First-principles data

According to r2SCAN+rVV10, S7 Se2 (space group P3₁) has a formation energy of 0.04 eV/atom.

At the r2SCAN meta-GGA level, Ge1 O5 V2 (space group Cmcm) shows a formation energy of -2.29 eV/atom.

At the r2SCAN+rVV10 level, Cs2 In1 Pt2 (space group Immm) shows a net spin moment of 0.00 μB/atom.

At the HSE06 hybrid DFT level, Ge7 P6 Zn3 (space group I4̄3m) shows a mean atomic volume of 20.9 Å3/atom.

According to r2SCAN meta-GGA, copper monoselenide (space group P6₃mc) has a formation energy of -0.18 eV/atom. Experimentally, CuSe (P63/mmc) has a formation enthalpy of -33.5 kJ/mol (powder, 298.15 K, EMF).

According to HSE06+D3, Cl1 In1 S1 (space group R3m) has a net spin moment of 0.00 μB/atom.

At the r2SCAN meta-GGA level, the (10-1) surface of TaW3B4 (space group Pm) shows an E_surf of 3.08 J/m^2.

At the HSE06 hybrid DFT level, O7 Si4 (space group C2/c) shows a calculated band-gap energy of 7.10 eV.

According to a search for hops corrected in HSE06 (with a learned potential, which alone relaxed some or all structures), Bi1 Ca1 O6 V1 Zn1 (space group Pnma) (ion: O, by: vacancy, directions: 1) (remark: here with no correction for the supercell's size) has an E_m(V_O) along the lowest-barrier path (HSE06) of 0.31 eV.

At the r2SCAN meta-GGA level, S6 Tl1 V3(201) surface (space group Cm) shows an E_surf of 0.23 J/m^2.

At the HSE06 hybrid DFT level, Al1 Cu1 Mo2 O8 (space group P1̄) shows a calculated band-gap energy of 3.83 eV.

According to r2SCAN meta-GGA, Mn3Fe3Si2P (space group P-62m) has a net spin moment of 1.55 μB/atom.

At the HSE06 hybrid DFT level, aluminum monotelluride (space group P2/m) shows a calculated band-gap energy of 1.72 eV.

According to HSE06 hybrid DFT, Ag1 F6 H4 Mg2 N1 (space group I4̄2m) has a calculated minimum direct band gap of 5.84 eV, a calculated SOC-corrected band gap of 5.01 eV, a mass density of 3.71 g/cm3 and an E_compound − E_competing phases of 63 meV per atom.

At the DD-r2SCANH with spin-orbit coupling level, Cu2 Hf1 I6 (space group P2₁/c) shows a bandgap difference (lowest direct − fundamental, DD-r2SCANH) of 0.07 eV.

At the r2SCAN meta-GGA level, Al1 As1 B1 Bi1 O6(001) surface (space group P2₁) shows an E_surf of 0.60 J/m^2.

According to r2SCAN with independent particles and r2SCANh's gap, at long wavelengths, Cd27Be6Ga2S35 (space group P1) (gap: own, wavelength: 589, thickness: 500) has a zero-frequency IPA refractive index n(0) of 2.40 and an independent-particle birefringence Δn in the long-wavelength limit of 0.022.

According to r2SCAN+rVV10, Au1 Bi15 F32 O8 (space group P1) has a net spin moment of 0.00 μB/atom.

At the HSE06 hybrid DFT level, Ge5 N8 Zn2 (space group P4̄2m) shows a net spin moment of 0.00 μB/atom.

At the r2SCAN+rVV10 level, Cs2 Pd1 Tl2(112) surface (space group I4/mmm) (remark: perhaps lowered by a distortion) shows an E_surf of 0.31 J/m^2.

According to r2SCAN meta-GGA, Cs5Na13(BO3)6 (space group P1) has a mass density of 3.69 g/cm3 and a cohesion energy of 4.64 eV/atom.

At the r2SCAN+rVV10 level, K1 O4 Pd1 V1 (space group P4/n) shows a net spin moment of 0.00 μB/atom.

According to r2SCAN meta-GGA, Co2 Cu1 Ni2 (space group I4/mmm) (elements: metals) has a lowest E_f (antisite pair) of 0.23 eV.

At the the study of a defect (r2SCAN+rVV10, along one configuration coordinate) level, a tellurium substitutional on iodine in Ag1 I3 Li2 (space group C2/m) shows a total Huang-Rhys (HR) factor of the defect centre of 23.9 and an acceptor emission bandwidth at RT of 0.41 eV.